DFT results

KLaSi₄ (Pmmm, #47) was studied in DFT-PBEsol, where its lattice constant a equals 3.913 angstrom, its unit cell dimension b equals 4.407 angstrom, its cell length c equals 8.511 angstrom, its density equals 3.285 g/cm³ and its mean nearest-neighbor separation equals 2.660 angstrom. PtBi2 (P-3m1) (started as C2/m) was studied in PET-MAD-S 1.6 (machine-learned potential), where its cell volume per atom equals 27.4 Å^3/atom. Measurements on PtBi2 (Pa-3) find a volume of 25.09 Å³/atom (diffraction). Within DFT-PBEsol, magnesium metasilicate (C2/m, #12) is found to have a lattice constant a of 10.69 angstrom, a unit cell dimension b of 2.800 angstrom, a cell length c of 6.336 angstrom, a density of 3.635 g/cm³, a mean nearest-neighbor separation of 1.777 angstrom and a lattice parameter β (conventional cell) of 104.8 deg. Experiment gives MgSiO3 (phase not stated) a density of 3.19 g/cm³ (monoclinic). Ga₂PAs (P3m1, #156) ([112̄0], [11̄00] shear strain component = +4.5%) was studied in PET-OMat-S+D3(BJ) (machine-learned potential) (remark: without LO-TO splitting), where its highest Γ-point phonon frequency equals 347 cm-1. HfMo₃N₄ (C2/m, #12) (+3.6% [100] uniaxial strain) was studied in MACE-MPA-0 (machine-learned potential), where its strain energy Es equals 16.50 meV per atom and its longitudinal stress in uniaxial tension (+) or compression (−) equals 13.29 GPa. In₂AlAs₂Sb (Imm2, #44) was studied in DFT-PBEsol, where its formation energy equals -0.18 eV per atom. Within SevenNet-l3i5 (machine-learned potential), WMoN₂ (Pmm2, #25) is found to have a cell volume per atom of 10.4 Å^3/atom. Within PBE+D3, cesium hexabromoselenate (Fm3̄m, #225) (-1.2% [111] uniaxial strain) is found to have a strain energy Es of 0.363 meV per atom and a longitudinal stress in uniaxial tension (+) or compression (−) of -0.269 GPa. Within PBE+U, CoTi₂O₄ (Fd3̄m, #227) is found to have a max. atomic spin moment ms of 2.540 μB. Within DFT-r2SCAN, TiTaO4 (P-4m2) (on the lattice of YTaO4) is found to have a net magnetic moment μ of 0.16 μB per atom. CsK₂Ni₃F₉ (R3̄m, #166) was studied in PBE+U, where its max. atomic spin moment ms equals 1.830 μB. Within AM05, Zn₂AsBr (R3m, #160) is found to have a cell volume per atom of 26.4 Å^3/atom. Within DFT-PBE, Ge₃Si₃N₈ (C2, #5) ((010) biaxial strain, ε∥ = +2%, ε⊥ = 0) is found to have an avg. in-plane stress (+ = tension) of 9.042 GPa. AlInAs₂ (P3m1, #156) was studied in DFT-PBE, where its D(E) averaged from about 0.4 eV below to about 0.4 eV above EF equals 0.210 states/eV per atom. Within SevenNet-0 (machine-learned potential), GeSi₉ (I4̄, #82) is found to have a K0 of 89 GPa. Ru7Rh3 (P3m1) (+2% biaxial strain in the (10-10) plane) was studied in DFT-PBEsol, where its D(E) averaged from about 0.2 eV below to about 0.2 eV above EF equals 1.004 states/eV per atom, its strain energy Es equals 20.46 meV per atom and its avg. in-plane stress (+ = tension) equals 12.01 GPa. Within DFT-PBEsol, HfSi₃O₈ (C222, #21) is found to have a min. optical phonon freq. at Γ (imag. as negative) of 138.2 cm-1, an average ε∞ of 3.621 and an isotropically averaged refractive index n(λ → ∞) of 1.903. HfSnGeSi₃N₈ (Pm, #6) (external pressure of 6 GPa) was studied in DFT-PBE, where its average electron effective mass equals 0.43 m₀. delafossite CuInO2 (R-3m) was studied in MACE-MPA-0 (machine-learned potential), where its cell volume per atom equals 14.4 Å^3/atom. Measurements on it find a volume of 13.60 Å³/atom (diffraction). D022 HfAl3 (I4/mmm) was studied in r²SCAN+rVV10, where its computed band gap equals 0.00 eV. ScGaO₃ (R3̄, #148) was studied in MACE-MPA-0 (machine-learned potential), where its ΔE vs. R3c order equals 18.90 meV per atom. Co₂RuPd₂Si₅ (P4mm, #99) was studied in DFT (LDA) (remark: doubtful: it includes the strain energy of another functional's geometry), where its formation energy equals -0.48 eV per atom. Sn₂Ge₄Se₃Te₃ (Cm, #8) was studied in HSE06@PBE, where its computed band gap equals 0.44 eV. hexagonal indium nitride (+3% biaxial strain parallel to (0001)) was studied in GFN1-xTB (tight binding), where its cell volume per atom equals 18.0 Å^3/atom. In experiments on unstrained InN (P63mc), the volume is 15.39 Å³/atom (diffraction). Within DFT-PBEsol, a sheet of MgSn₅O₆ (remark: doubtful) is found to have an ionization potential (IP) of 5.05 eV. LiGaS2 (R-3m) was studied in SCAN, where its average electron effective mass equals 0.45 m₀. TaNbC₂ (P4/mmm, #123) was studied in DFT-PBEsol, where its K0 equals 334 GPa. ScTi₆Mo (P6̄m2, #187) was studied in PET-OMAD-S (machine-learned potential), where its elastic stiffness c44 equals 23.90 GPa. Sn₄SOSeTe (Pm, #6) was studied in rVV10 (remark: doubtful: the gap is so narrow that the bands may be inverted), where its average electron effective mass equals 0.25 m₀. Ag₄SrSe₂I₂ (P4/mmm, #123) was studied in HSE06@PBE, where its computed minimum vertical band gap equals 1.944 eV. AlB₅P₆ (Amm2, #38) (external pressure of 1.5 GPa) was studied in rev-vdW-DF2, where its longest Al bond length in the first coordination shell equals 2.172 angstrom and its volume change equals -4.823 %. Within DFT-PBEsol, antimony (P6₃/mmc, #194) (remark: without LO-TO splitting) is found to have a highest Γ-point phonon frequency of 78 cm-1. When Sb (rhombohedral beta-antimony, R-3m) is measured, the highest zone-centre phonon is 150.1 cm⁻¹ (Raman microscopy).